| Formula | Symmetry | System | measured | Theory | Energy of formation [eV per atom] |
|---|---|---|---|---|---|
| antimony sulfobromide | Pnma, No. 62 | - | - | r2SCAN-L | -0.50 |
| Ni2TiAl | Fm-3m, No. 225 | - | - | PET-OMATPES (a learned potential that was trained on r2SCAN), at its own relaxed structure and not DFT's | -0.63 |
| C15 LaRh2 | Fd-3m, No. 227 | - | - | revPBE+D3 | -0.67 |
| Be2(BO3)(OH) | Pbca, No. 61 | - | - | HSEsol | -2.53 |
| hexagonal pentatitanium trisilicide | - | - | formation enthalpy = -579 kJ/mol, or -0.75 eV/atom (hexagonal) | rVV10 | -0.69 |
| TiNiSb | F-43m | - | - | MS2 | -0.53 |
| Cs2Ba3(P2O7)2 | P212121 | - | - | BLYP | -2.66 |
| alpha-tungsten hexachloride | - | - | formation enthalpy = -593.7 kJ/mol, or -0.879 eV/atom (298.15 K) | SCAN | -1.03 |
| C15 ZrCr2 | Fd-3m, No. 227 | - | - | r2SCAN+rVV10 | 0.12 |
| spinel CuRh2S4 | Fd-3m | - | - | revPBE | -0.38 |
| KLuW2O8 | C2/c | - | - | HSE06 | -2.56 |
| trinickel tetrasulfide | Fd-3m, No. 227 | based on the r2SCAN crystal structure | formation enthalpy = -0.446 eV/atom (298 K) | RPA | -0.39 |
| antifluorite magnesium stannide | - | - | formation enthalpy = -80.6 kJ/mol | LAK | -0.11 |
| tetragonal dimanganese antimonide | P4/nmm, No. 129 | - | formation enthalpy = -27 kJ/mol (give or take 0.015, at 298 K, by direct synthesis calorimetry) | PBE+D3 | 0.00 |
| LiTi2O4 spinel | - | - | - | r2SCAN | -3.10 |
| antimony selenoiodide | Pnma, No. 62 | - | formation enthalpy = -22.3 kcal/mol (vapour pressure measurement) | optB86b-vdW | -0.33 |
| α-cesium antimony chloride | P321, No. 150 | - | - | vdW-DF2 | -1.68 |
| α-NiS | P63/mmc | - | formation enthalpy = -92.8 kJ/mol (NiAs type, 298 K) | RPBE | -0.18 |
| NbAu2 | P6/mmm, No. 191 | - | - | optB88-vdW | -0.15 |
| ThRh3 | Pm-3m | - | formation enthalpy = -241 kJ/mol (high-temperature direct synthesis calorimetry) | B3LYP | -0.96 |
| IrGe | Pnma, No. 62 | - | formation enthalpy = -66.2 kJ/mol (by direct synthesis calorimetry) | PET-MAD (a learned potential that was trained on r2SCAN), at its own relaxed structure and not DFT's | -0.33 |
| Ba4Ag3Ge20 | Pm-3n, No. 223 | - | - | BLYP | -0.24 |
| full-Heusler Ni2TiSn | - | - | formation enthalpy = -187 kJ/mol (298 K, direct reaction calorimetry) | BLYP | -0.30 |
| CsLu7S11 | Cmce, No. 64 | - | - | optB88-vdW | -2.16 |